First-principles data

Within hybrid DFT (HSE06), Al6GaSb7 (R3m) is found to have a computed band gap of 1.4 eV.
Within hybrid DFT (HSE06), beta-O3Te (+0.8% uniaxial strain along [0001]) is found to have a computed band gap of 2.9 eV. In experiments on unstrained O3Te (VF3-type rhombohedral (phase I, beta-O3Te), R-3c), the band gap is 3.25 eV (powder).
Within DFT (LDA), Cd5SSeTe3 (R3m) (remark: doubtful: the gap is so narrow that the bands may be crossed or inverted) is found to have a computed band gap of 0.0 eV.
Within DSH, AgLiNbO6Ta (R3) is found to have a computed band gap of 4.8 eV.
Ca4SbTe2Cl (I4/mmm) was studied in HISS+SOC, where its computed band gap equals 2.1 eV.
MgCrBr6 (R-3) was studied in hybrid DFT (HSE06), where its computed band gap equals 0.0 eV.
Within optB88-vdW, AsB3InP3 (P3m1) is found to have a computed band gap of 0.0 eV.
Within hybrid DFT (HSE06), CsI2 (C2/m) (-1% biaxial strain in the (100) plane) is found to have a computed band gap of 2.3 eV.
Lu4O14ScTa2Y (C2/m) was studied in hybrid DFT (HSE06), where its computed band gap equals 4.9 eV.
Within DD-r²SCANH, Janus SnSSe (P3m1) (+3% uniaxial strain along [11-20]) is found to have a computed band gap of 1.5 eV. In experiments on SnSSe (alloy, P-3m1), the band gap is 1.59 eV (nanostructure, diffuse reflectance).
Within hybrid DFT (HSE06), NaBiTi2O6 (Pmm2) is found to have a computed band gap of 4.5 eV. In experiments on Bi0.5Na0.5TiO3 (rhombohedral perovskite, R3c), the band gap is 3.3 eV.
GaPt10Sn (P-1) was studied in DFT (PBEsol), where its computed band gap equals 0.0 eV.
Within revPBE0, SrPdH6 (R-3m) (-1.5% uniaxial strain along [0001]) is found to have a computed band gap of 3.5 eV.
Within WC, As2Pd2Y (P-3m1) (on the lattice of YCu2As2) is found to have a computed band gap of 0.0 eV.
Within DFT (r2SCAN), rhombohedral KNbO3 (R3m) is found to have a computed band gap of 2.7 eV.
Within WC, Hf3MgO4 (Pm-3m) is found to have a computed band gap of 0.0 eV.
I4MgV (R-3m) was studied in SCAN+rVV10, where its computed band gap equals 2.4 eV.
As2Cd (I4_122) (-0.8% uniaxial strain along [001]) was studied in mBJ, where its computed band gap equals 0.9 eV. When unstrained As2Cd (tetragonal, I4122) is measured, the band gap is 1.0 eV.
Within HSE12, Ca3Y (Pm-3m) is found to have a computed band gap of 0.0 eV.
Within hybrid DFT (HSE06), As3Ca2Mg2PSr2 (Cm) is found to have a computed band gap of 1.6 eV.
Ba3O9PbSnZr (P3m1) was studied in hybrid DFT (HSE06), where its computed band gap equals 3.3 eV.
FeGaMnNi (F-43m) (at 2.5 GPa) was studied in DFT (PBEsol), where its computed band gap equals 0.0 eV.
Mg6PtGa2 (P-62m) was studied in MS-B86bl, where its computed band gap equals 0.0 eV.
BrInO4Sb2 (P4/mmm) was studied in DFT (LDA), where its computed band gap equals 0.7 eV.